Compound, Symmetry, Case, Functional, Remark, Result, experimental value
Ti₅SSe₈Te, P3m1, -, rev-vdW-DF2, -, formation energy -1.14 eV/atom, -
TiSSe, I2₁2₁2₁, +1% uniaxial strain along [010], r2SCAN meta-GGA, -, average electron effective mass 1.23 m_0, -
Fe₃Co₃Pt₂Ni₂, P4mm, -, EAM (force field), doubtful: it relaxed to a cell whose proportions differ from the given one's by over 8%, modulus of rigidity (Hill average) 57.93 GPa; Young's modulus (Voigt–Reuss–Hill average) 158.4 GPa; elastic stiffness constant C11 236.5 GPa; elastic stiffness constant C12 188.3 GPa; elastic stiffness constant C13 186.8 GPa; elastic stiffness constant C33 208.1 GPa, -
Mg₃La₂O₆, R3m, -, HSE06 hybrid DFT, -, density ρ 4.425 g/cm³; mean nearest-neighbour distance 2.057 Å; lattice constant a 3.745 Å; c lattice constant 41.41 Å; average first-shell bond length around the La site 2.362 Å, -
C₂N₄O₄Te₃, C2/c, -, r2SCAN+D3(BJ)-ATM, -, volume per atom 17.7 Å³/atom, -
Pt₂CuAl₄, R3̄m, -, vdW-DF, doubtful: it includes the strain energy of another functional's geometry, formation energy -0.78 eV/atom, -
higher manganese silicide Mn₄Si₇, -, +0.8% uniaxial strain along [001], PET-OMAD-S (machine-learned potential), -, volume per atom 11.7 Å³/atom, unstrained Mn4Si7 (P-4c2): volume = 12.16 Å³/atom (diffraction)
Ge7Se6Te, C2/m, -, r2SCANh, -, calculated smallest direct gap 0.351 eV, -
CaRh₅, P6/mmm, -, r2SCAN meta-GGA, -, formation energy -0.09 eV/atom, -
Ti2NbCo8Al, Fmmm, +1% biaxial strain in the (001) plane, r2SCAN+rVV10, -, calculated Eg 0.00 eV, -
Ca₅P₈, C2/m, -, HSE06 hybrid DFT, -, minimum first-shell distance around P 2.145 Å; longest P bond length in the first coordination shell 2.294 Å, -
Rh₃Au, Pm3̄m, -, DFT (PBEsol), -, elastic stiffness constant C44 126.9 GPa; Hill-averaged Poisson ratio 0.331; longitudinal acoustic velocity (polycrystalline average) 5.148 km s⁻¹; vt (polycrystal) 2.589 km s⁻¹; ΘD (elastic) 355.8 K, -
NiSn₂, I4/mcm, -, HSE06 hybrid DFT, doubtful: it includes the strain energy of another functional's geometry, formation energy -0.12 eV/atom, -
S, P3₂21, at 1.5 GPa, HSE06+D3, -, calculated Eg 3.15 eV, "S (orthorhombic, Fddd) at ambient pressure: band gap = 2.6 eV"
In2O3, Cmc21, -1.5% biaxial strain in the (001) plane, HSE06 hybrid DFT, -, longest O bond length in the first coordination shell 2.086 Å; strain perpendicular to the (001) plane 0.965 %, -
CaAl₂P₂, R3̄m, -, PET-OMAD-S (machine-learned potential), -, volume per atom 20.9 Å³/atom, -
BaIn₂B₂O₇, Cmcm, -, HSE06 hybrid DFT, -, formation energy -2.29 eV/atom, -
Ga₄AlBN₆, R3, -, PET-OMat-S+D3(BJ) (machine-learned potential), -, volume per atom 10.2 Å³/atom, -
WPd₃Cu₂, P4/mmm, +2% biaxial strain in the (001) plane, HSE03, -, calculated Eg 0.00 eV, -
Y3HfN4, Cmmm, -, PET-OMAD-S (machine-learned potential), -, modulus of rigidity (Hill average) 142.4 GPa; Young's modulus (Voigt–Reuss–Hill average) 348.6 GPa; Hill-averaged Poisson ratio 0.224; longitudinal acoustic velocity (polycrystalline average) 7.174 km s⁻¹; vt (polycrystal) 4.277 km s⁻¹; ΘD (elastic) 593.9 K, -
Mo2Ru, I4/mmm, -, DFT (PBEsol), -, volume per atom 14.8 Å³/atom, -
Pd₃Al, Fm3̄m, -, SCAN+rVV10, -, formation energy -0.64 eV/atom, -
LaY₂Co₄Sn₂, C2/m, -, DFT (PBEsol), -, total magnetic moment per atom 0.12 μ_B/atom, -
Ti3TaMn4, C2/m, -, HSE06 hybrid DFT, -, calculated Eg 0.00 eV, -
CoAg₄Cu₅, P3m1, -, r2SCAN meta-GGA, -, formation energy 0.17 eV/atom, -
HfZrTa₂NbC₅, Imm2, -3% biaxial strain in the (001) plane, r2SCAN meta-GGA, -, lattice constant a 3.118 Å; cell parameter along the b axis 4.406 Å; c lattice constant 16.38 Å; density ρ 11.58 g/cm³; mean nearest-neighbour distance 2.203 Å; minimum first-shell distance around Ta 2.203 Å, -
La₆InGa, P6̄m2, at 2 GPa, PET-MAD-S 1.6 (machine-learned potential), -, volume per atom 29.6 Å³/atom, -
Sr₄As₂ClBr, Cmmm, P2/m order with 62% unlike pairs, r2SCAN meta-GGA, -, volume per atom 31.2 Å³/atom, -
Te2PtS6, C2/m, "+1.5% uniaxial strain along [010], other dimensions held", optPBE-vdW, -, strain-induced change in total energy 1.762 meV per atom; uniaxial tensile stress (negative in compression) 1.640 GPa, -
CuCN₂, R3̄m, -, PET-OMAD-S (machine-learned potential), without LO-TO splitting, top zone-centre optical mode 1928 1/cm, -
Nb₂Pd, Fmmm, -, rev-vdW-DF2, -, vt (polycrystal) 2.618 km s⁻¹; ΘD (elastic) 341.1 K, -
Mn2Co21B6, Fm-3m, +0.75% biaxial strain in the (001) plane, PET-OMat-S (machine-learned potential), -, volume per atom 9.7 Å³/atom, -